Computed values

[MACE-MPA-0 (machine-learned potential)] damiaoite (PtIn2): mean atomic volume = 22.7 Å3/atom; vs measured: volume 21.37 Å³/atom (diffraction)
[PBE] Sb2Ge2S5, 2D sheet: calculated bandgap = 0.65 eV